* Be2Ta (space group Fd-3m), at 9 GPa: DFT-PBEsol volume 10.8 Å³/atom
* Mg1 O3 Zn2 (space group Cmc2$_{1}$, orthorhombic), ε_[010] = +0.8%, uniaxial: rigid-ion Morse (force field) volume 11.8 Å³/atom
* Fe2 Ni8 Pd1 Pt1 (space group Pm, monoclinic), ε_[001] = -1.5%, uniaxial: EAM (force field) volume 11.5 Å³/atom
* Co2 Fe3 Ni1 (space group P$\bar{3}$m1, trigonal): DFT-PBE volume 11.5 Å³/atom
* Li2 O1 (space group Pn$\bar{3}$m, cubic), P = 2 GPa: PBE+D3(BJ) volume 11.2 Å³/atom; vs measured: Li2 O1 (Fm-3m) at ambient pressure: volume = 8.19 Å³/atom (diffraction)
* Au2 Cl1 I1 (space group Amm2, orthorhombic): PBE+D3(BJ) volume 26.7 Å³/atom
* Nb1 O10 Sb2 Ta1 (space group Pm, monoclinic), (100) biaxial strain, ε = +1.5%: PET-OMAD-S (machine-learned potential) volume 14.1 Å³/atom
* Ge2 Pd5 Si3 (space group C2/m, monoclinic), P = 4 GPa: PET-OMAD-S (machine-learned potential) volume 15.0 Å³/atom